SnPb6S7 in R-3
functional: DFT (PBEsol)
lattice parameter a: 11.01 Å
unit-cell parameter c: 10.17 Å
mass density: 7.407 g/cc
mean nearest-neighbour (NN) spacing: 2.916 Å
distance from sulfur to the closest atom in its first coordination shell: 2.893 Å
maximum distance from S to its first-shell neighbors: 2.975 Å

tetragonal YOCl, -1.5% biaxial strain in the (001) plane
functional: DFT (PBEsol)
lattice parameter a: 3.806 Å
unit-cell parameter c: 6.727 Å
mass density: 4.784 g/cc
mean nearest-neighbour (NN) spacing: 2.481 Å
distance from chlorine to the closest atom in its first coordination shell: 3.013 Å
maximum distance from Cl to its first-shell neighbors: 3.806 Å
experiment: unstrained YOCl (PbFCl type, P4/nmm): a = 3.903, c = 6.597 Å

In2GaAlO6 in Cm, +0.75% uniaxial strain along [010]
functional: DFT-LDA
lattice parameter a: 11.85 Å
lattice parameter b: 3.157 Å
unit-cell parameter c: 5.932 Å
mass density: 6.363 g/cc
mean nearest-neighbour (NN) spacing: 1.911 Å
distance from oxygen to the closest atom in its first coordination shell: 1.811 Å

CdI2 in R3m
functional: PBE+D3(BJ)
lattice parameter a: 4.249 Å
unit-cell parameter c: 122.5 Å
mass density: 5.717 g/cc
mean nearest-neighbour (NN) spacing: 3.001 Å
minimum pair distance r_min around Cd sites: 3.001 Å
experiment: a = 4.24, c = 123.03 Å (diffraction); CdI2 (α, hexagonal): density 5.67 g/cm³ (303 K)